## Ga2AlAsP4 (Amm2)
DFT-HSE06 results
remark: without LO-TO splitting
top optical phonon: 456 cm⁻¹

## ZrHf2Se4Te2 (#156)
TM results
remark: doubtful: it includes the strain energy of another functional's geometry
energy of formation: -1.2 eV per atom

## InSnSb (#156), uniaxially strained by -0.75% along [0001]
DFT-PBEsol results
lowest optical phonon at the zone centre (negative if imaginary): 85.88 cm⁻¹

## VRuPt2 (#123)
PET-OMat-S (machine-learned potential) results
volume: 14 Å³ per atom

## Ba2Zn3Si (#187)
PET-OMAD-S (machine-learned potential) results
lowest optical phonon at the zone centre (negative if imaginary): 61.05 cm⁻¹

## Cu3BiSe4 (#12)
DFT-HSE06 results
density of states within about 0.2 eV of the Fermi level: 0.314 states/eV per atom

## ordered Mg0.5Cd0.5O (#122)
DFT-HSE06 results
mean electron mass: 0.30 electron masses

## RbSnAs (R3m)
PET-MAD-S 1.6 (machine-learned potential) results
volume: 34 Å³ per atom

## Al7N2P4As (#160)
r²SCAN+rVV10 results
volume: 18 Å³ per atom

## In3GaAlN5 (R3m)
DFT-r2SCAN results
volume: 14 Å³ per atom

## Y2Ru2GeSi (P4mm), at 4 GPa
DFT-PBEsol results
density of states within about 0.2 eV of the Fermi level: 0.705 states/eV per atom

## WP (tungsten phosphide) (#194), NiAs-type input structure
optB88-vdW results
volume: 15 Å³ per atom
expt.: WP (Pnma): volume 14.39 Å³/atom (diffraction)

## YTiWIr2 (I-4m2)
PET-OMat-S (machine-learned potential) results
elastic constant C44: 45.83 GPa
Poisson's ratio (Hill average): 0.355
longitudinal speed of sound in a polycrystal: 4.449 km/s
transverse speed of sound in a polycrystal: 2.110 km/s
elastic Debye temperature: 262.3 K

## NbTaW (#74)
MACE-MPA-0 (machine-learned potential) results
lowest optical phonon at the zone centre (negative if imaginary): 72.59 cm⁻¹

## Pd4Pt (Fmmm)
DFT-r2SCAN results
computed band gap: 0.0 eV

## ZrTiAu (#107), lattice parameters set to ZrTiPd values
MS2 results
density of states within about 0.2 eV of the Fermi level: 0.505 states/eV per atom
mean Fermi velocity: 3.615 10⁵ m/s

## Ti3Si4C7 (#160), biaxial ε_∥ = +2%, (10-10) plane
DD-r²SCANH results
computed smallest direct gap: 1.869 eV

## MgAl2SeS3 (Cm)
HSE06+BSE results
refractive index at 589 nm with excitons: 2.309

## CaLa2Al2 (#65)
r²SCAN+SOC results
remark: doubtful: it includes the strain energy of another functional's geometry
energy of formation: -0.3 eV per atom

## Cs4KCuO2Se (#123)
r²SCAN+D4 results
remark: doubtful
hole mass (harmonic mean over directions): 2.259 m_e

## K2Sb2STe2Se (P1)
MS-B86bl results
volume: 41 Å³ per atom

## LaPdZn2 (#160)
SevenNet-l3i5 (machine-learned potential) results
bulk modulus: 69 GPa

## PdNi5 (#187)
DFT-r2SCAN results
density of states within about 0.2 eV of the Fermi level: 1.351 states/eV per atom
spin polarisation near the Fermi level: -76.44 %
largest spin moment on one atom: 0.833 μB

## Be2SrAs2 (#164)
HSE12 results
computed smallest direct gap: 1.922 eV
hole mass (harmonic mean over directions): 0.232 m_e